Crystal  Case  Functional  Volume [Å^3/atom]  experiment
bcc tin  NM calculation  r2SCAN+rVV10  26.4  Sn (I41/amd): volume 27.06 Å³/atom (298 K, diffraction)